Simulation summary

We ran PBEsol on Al$_2$RuCo$_2$ [C2/m, monoclinic] and found that its net moment is 0.51 μB/atom.
When AlCo$_2$Si [Fm-3m, cubic] (biaxially strained by +0.8% in the (110) plane) is calculated with TPSS, the net moment is 0.29 μB/atom.
We ran LDA on MnRb$_2$I$_4$ [I4/mmm, tetragonal] (biaxially strained by -0.75% in the (001) plane) and found that its net moment is 0.00 μB/atom.
We ran r2SCAN on Fr2MoOI5 [I4mm] (-3% uniaxial strain along [110]) (remark: not the ground state) and found that its net moment is 0.11 μB/atom.
We ran PBEsol on In$_3$Al$_3$Co$_4$Mn$_2$ [I4/mmm, tetragonal] (remark: doubtful: two programs disagree under PBEsol) and found that its net moment is 0.42 μB/atom.
When HfVPtS6 [P3m1] (on the lattice of HfNbPtS6) is calculated with r2SCAN, the net moment is 0.11 μB/atom.
We ran r2SCAN+D3(BJ)-ATM on IrLa$_6$O$_{12}$ [R-3, rhombohedral] and found that its net moment is 0.16 μB/atom.
We ran r2SCAN on NiNbGe [F-43m, cubic] (in the NbNiSn lattice) and found that its net moment is 0.00 μB/atom.
When L21 AlFeCo$_2$ is calculated with LDA, the net moment is 1.19 μB/atom. Measurements on it find a saturation moment per atom of 1.317 μB.
When Co4Ni [Immm] (+1.2% biaxial strain in the (100) plane) is calculated with r2SCAN, the net moment is 1.63 μB/atom.
When Mg5TiSn2 [C222] is calculated with optB86b-vdW, the net moment is 0.10 μB/atom.
When NiCuO$_2$ [Pmmm, orthorhombic] is calculated with r2SCAN, the net moment is 0.23 μB/atom.
When Cu$_2$ZrY [Fm-3m, cubic] is calculated with HSE06 (remark: doubtful), the net moment is 0.37 μB/atom.
When MgMn3Se2Te2 [P3m1] (at 8 GPa) is calculated with HSE06, the net moment is 1.72 μB/atom.
We ran LDA on MnYSi [P4/nmm, tetragonal] and found that its net moment is 0.66 μB/atom.
We ran r2SCAN on Cr$_4$MnCaSe$_8$ [F-43m, cubic] (-0.5% [111] uniaxial strain) and found that its net moment is 1.21 μB/atom.
We ran r2SCAN on ZnFe$_2$Y$_3$ [P4/mmm, tetragonal] and found that its net moment is 0.60 μB/atom.
We ran v2-sregTM on Mn2Ga2S5 [P-3m1] (remark: not the ground state) and found that its net moment is 1.10 μB/atom.
When TiMn$_2$CdO$_6$ [R3, rhombohedral] (in the CdMn$_2$SnO$_6$ lattice) is calculated with N12-SX, the net moment is 0.80 μB/atom.
We ran rMS-RPBEl on V$_2$NiO$_6$ [C2/m, monoclinic] and found that its net moment is 0.22 μB/atom.
We ran HISS on Ni$_2$PtCoFe$_2$ [P4mm, tetragonal] (remark: doubtful: the cell isn't fully relaxed) and found that its net moment is 1.74 μB/atom.
We ran r2SCAN+SOC on NiIr$_2$ [P-3m1, trigonal] and found that its net moment is 0.19 μB/atom.
We ran r2SCAN on SnAl$_2$Co$_2$Si [Imma, orthorhombic] and found that its net moment is 0.19 μB/atom.
We ran LDA on RhKF$_6$ [R-3, rhombohedral] and found that its net moment is 0.25 μB/atom.